According to PBEsol, KScTe2 (space group P63/mmc) has a theoretical band gap of 0.68 eV.

At the HSE06+D3 level, N (space group C2221) (at 1.5 GPa) shows a theoretical band gap of 9.13 eV. Measurements on N2 (Pa-3) find an optical gap of 8.5 eV (film, 6 K, VUV absorption).

According to PET-OMat-S (machine-learned potential), Nb2RuAg3 (space group P63/mmc) (remark: without LO-TO splitting) has a highest zone-center phonon of 341 cm-1.

At the PBEsol level, GdNi2P2 (space group I4/mmm) (under uniaxial strain of -0.8% in the [100] direction) shows a volume of 13.8 Å³/atom.

According to PBEsol, InCrFBrCl (space group Pmm2) (in the ferromagnetic phase) has a theoretical band gap of 0.00 eV.

According to WC, LaYSi2O7 (space group C2/m) (C2 order with 67% unlike pairs) (remark: doubtful: it includes the strain energy of another functional's geometry) has an energy relative to the C2 order with 100% unlike pairs of 0.770 meV/atom.

At the WC level, VFeCoGa (space group F-43m) (under uniaxial strain of +1.6% in the [001] direction) shows a density of states within about 0.2 eV of the Fermi level of 0.798 states/eV per atom, a mean Fermi velocity of 1.465 10⁵ m/s, a spin polarisation near the Fermi level of 81.40 % and a largest spin moment on one atom of 0.547 μB.

At the r2SCAN level, ordered Ta0.75Nb0.25 (space group Cmcm) shows a longest distance from Ta to its first shell of neighbours of 2.878 Å.